Benchmark for RbPb2Br5 (I4/mcm)

Lattice constant c: measured: 14.5 Å (K3_4) | calculated: r²SCAN 14.85 Å; DFT-LDA 13.96 Å; revTPSS 15.13 Å; vdW-DF3-opt2 14.25 Å; revPBE 16.25 Å; r²SCAN0 14.85 Å; PBE0 15.24 Å; GGA-PBE 15.34 Å; GGA-PBEsol 14.61 Å; B3LYP 15.69 Å; BEEF-vdW 15.28 Å; HSE 15.26 Å; MS2 14.89 Å; AM05 15.29 Å
Band gap: measured: 3.36 eV (optical gap, tetragonal (NH4)Pb2Br5 type, powder, 300 K, diffuse reflectance UV-Vis); 3.42 eV (optical gap, polarized optical absorption edge); 3.47 eV (optical gap, polarized optical absorption edge) | calculated: PBEsol with ACBN0's U's, on the r²SCAN+rVV10 structure 3.97 eV; r²SCAN+D3 3.38 eV; G₀W₀@HSE06, on the r²SCAN+rVV10 structure 4.92 eV; GGA-PBEsol 2.94 eV; DD-r²SCANH with spin-orbit coupling, on the r²SCAN+rVV10 structure 3.97 eV; vdW-DF-cx 2.95 eV; PBE0, on the r²SCAN+rVV10 structure 4.50 eV; PBE0 4.57 eV; r²SCAN with spin-orbit coupling, on the r²SCAN+rVV10 structure 2.77 eV; GGA-PBE 3.04 eV; r²SCAN 3.41 eV; DD-r²SCANH with spin-orbit coupling 3.97 eV; GLLB-SC, on the r²SCAN+rVV10 structure 5.00 eV; DFT-LDA 2.79 eV
Lattice constant a: measured: 8.445 Å (tetragonal (NH4)Pb2Br5 type, 300 K, synchrotron X-ray powder diffraction); 8.43 Å (K3_4) | calculated: PBE0 8.503 Å; r²SCAN 8.48 Å; LAK 8.655 Å; r²SCAN0 8.46 Å; HSE 8.509 Å; vdW-DF3-opt2 8.42 Å; RPBE 8.884 Å; GGA-PBEsol 8.338 Å; r²SCANh 8.47 Å; MS2 8.398 Å; GGA-PBE 8.565 Å; rev-vdW-DF2 8.441 Å; vdW-DF2 8.783 Å; DFT-LDA 8.212 Å
Volume: measured: 32.05 Å³/atom (diffraction) | calculated: DFT-LDA 29.42 Å³/atom; revPBE 39.16 Å³/atom; revPBE+D3 32.24 Å³/atom; GGA-PBE 35.21 Å³/atom; MS2 32.82 Å³/atom; LAK 34.13 Å³/atom; r²SCAN+D4 32.77 Å³/atom; revTPSS 33.6 Å³/atom; PBE+D3 32.15 Å³/atom; r²SCAN 33.38 Å³/atom; HSE 34.52 Å³/atom; r²SCAN+D3 32.1 Å³/atom; GGA-PBEsol 31.74 Å³/atom; PBE0 34.43 Å³/atom